MnSnBi [Fmmm, No. 69], (010) in-plane biaxial strain of -2.25%; PBE; cell volume per atom: 22.0 Å³ per atom
ordered Ta₀.₂Nb₀.₈C [R3̄m, No. 166]; PBE; cell volume per atom: 11.3 Å³ per atom
TaVFe2 [P4/mmm]; PET-OMat-S (machine-learned potential); cell volume per atom: 12.9 Å³ per atom
In₅AlP₆ [Cm, No. 8]; PBEsol; cell volume per atom: 24.5 Å³ per atom
SrZn2Sb2 [P-3m1], -3% uniaxial strain along [11-20]; SevenNet-l3i5 (machine-learned potential); cell volume per atom: 27.7 Å³ per atom; vs experiment: unstrained SrZn2Sb2 (P-3m1): volume 27.06 Å³/atom (diffraction)
TeSe5 [P2]; PET-OMAD-S+D3(BJ) (machine-learned potential); cell volume per atom: 23.5 Å³ per atom
alpha-Ta5Si3 [I4/mcm], -3% biaxial strain in the (110) plane; PET-OMAD-S (machine-learned potential); cell volume per atom: 15.0 Å³ per atom; vs experiment: unstrained Ta5Si3 (I4/mcm): volume 15.44 Å³/atom (diffraction)
ordered PbSe₀.₅Te₀.₅ [R3̄m, No. 166]; vdW-DF-cx; cell volume per atom: 31.5 Å³ per atom
SrSc₂ZrO₆ [R32, No. 155]; rigid-ion Morse (force field); cell volume per atom: 12.8 Å³ per atom
Al2BN3 [P63mc], at 4 GPa; r2SCAN; cell volume per atom: 8.8 Å³ per atom
Fe₂IrNi₅ [I4/mmm, No. 139], at 8 gigapascals; PBE; cell volume per atom: 11.3 Å³ per atom
ordered InP₀.₇₅As₀.₂₅ [R3m, No. 160]; PBEsol; cell volume per atom: 26.1 Å³ per atom